How well do first-principles methods describe RbCdCO3F (P-6m2)?

### Lattice constant a
| source | value | notes |
|---|---|---|
| experiment | 5.21 Å | hexagonal KCaCO3F-type, 300 K, powder XRD |
| r²SCAN | 5.095 Å | calculated |

### Band gap
| source | value | notes |
|---|---|---|
| experiment | 5.05 eV | optical gap, powder, diffuse reflectance |
| r2SCAN+D4 | 2.43 eV | calculated |
| HSE06 | 3.58 eV | calculated |
| DD-r2SCANH with spin-orbit coupling | 5.92 eV | calculated |
| PBEsol+D3(BJ) | 1.64 eV | calculated |
| LDA | 1.39 eV | calculated |
| PBEsol | 1.66 eV | calculated |
| r²SCAN | 2.43 eV | calculated |
| BLYP | 1.33 eV | calculated |
| r2SCAN+D3(BJ) | 2.38 eV | calculated |
| HSE06@PBE | 3.51 eV | calculated |